Calculated properties

Calculations on fresnoite-type K₂V₃O₈ with r2SCAN+U yield a calculated bandgap of 1.57 eV. In experiments on it, the optical gap is 0.5 eV (in the basal plane, ab-plane reflectance with Kramers-Kronig analysis).
With HSE06, we obtain for Zn23SnTe24 (space group P-4m2) a calculated bandgap of 0.74 eV.
Calculations on T2-MgAl₂C₂ with DD-r2SCANH yield a calculated bandgap of 2.83 eV.
With HSE06, we obtain for LuCl₂ (space group P6₃/mmc) a calculated bandgap of 1.39 eV.
With r2SCAN, we obtain for Zr2Si3S (space group Cmcm) a calculated bandgap of 0.00 eV.
Calculations on In₆W₄Se₁₇ (space group P312) with HSE06 yield a calculated bandgap of 0.00 eV.
Calculations on monoclinic K₁.₅Na₀.₅SeO₄ with r2SCAN yield a calculated bandgap of 4.70 eV.
Calculations on GeOsS (space group P2₁/c) with HSE06 yield a calculated bandgap of 1.16 eV.
With HSE06, we obtain for K4MgO3 (space group Cc) a calculated bandgap of 3.28 eV.
Calculations on CsK₅Mg₆F₁₈ (space group Cmcm) with HSE06 yield a calculated bandgap of 8.47 eV.
With HSE06, we obtain for RbGd2AlTa2O10 (space group P21/c) a calculated bandgap of 4.95 eV.
With HSE06, we obtain for HoAuO2 (space group P63/mmc) (remark: 4f levels left out) a calculated bandgap of 3.60 eV.
Calculations on Mn4SiP3 (space group Pm) with r2SCAN yield a calculated bandgap of 0.00 eV.
Calculations on BeHfN2 (space group P3m1) with HSE06 yield a calculated bandgap of 3.10 eV.
Calculations on RaSnO₃ (space group P6₃/mmc) with HSE06 yield a calculated bandgap of 3.23 eV.
With HSE06, we obtain for KTaSi2O7 (space group P4bm) a calculated bandgap of 5.77 eV.